{"compound": "monoclinic Ba2GaF7", "space_group": "C2/m, monoclinic", "method": "r2SCAN+rVV10", "volume [Å³/atom]": 15.6}
{"compound": "cubic Tm3AuO", "space_group": "Pm-3m, cubic", "method": "GGA-PBE", "volume [Å³/atom]": 19.8}
{"compound": "Ca2AuBi", "space_group": "Cmcm", "method": "r²SCAN", "volume [Å³/atom]": 31.2}
{"compound": "orthorhombic cesium silver bismuth bromide (Cs2AgBiBr6)", "space_group": "Cmcm, orthorhombic", "method": "HSEsol", "volume [Å³/atom]": 35.3}
{"compound": "trigonal CsBiTe2", "space_group": "P-3m1, trigonal", "method": "r2SCAN+rVV10", "volume [Å³/atom]": 40.6}
{"compound": "KLiNi2O4", "space_group": "Cmcm", "method": "r2SCAN+U", "volume [Å³/atom]": 10.0}
{"compound": "cubic ScCuGe", "space_group": "F-43m, cubic", "method": "r²SCAN", "volume [Å³/atom]": 17.2}
{"compound": "monoclinic K14Co8O23", "space_group": "Cm, monoclinic", "method": "r2SCAN+U", "volume [Å³/atom]": 17.2}
{"compound": "orthorhombic K3Cu4S8", "space_group": "Imm2, orthorhombic", "method": "r²SCAN", "volume [Å³/atom]": 30.3}
{"compound": "tetragonal V5Ge2Si", "space_group": "I4/mcm, tetragonal", "method": "r²SCAN", "volume [Å³/atom]": 13.6}
{"compound": "cubic MgCuP", "space_group": "P213, cubic", "system": "NSP calculation", "method": "r²SCAN", "volume [Å³/atom]": 16.7}
{"compound": "BaLa2ZnO5", "space_group": "I4/mcm", "experimental value": "volume 15.38 Å³/atom (diffraction)", "method": "r²SCAN", "volume [Å³/atom]": 15.3}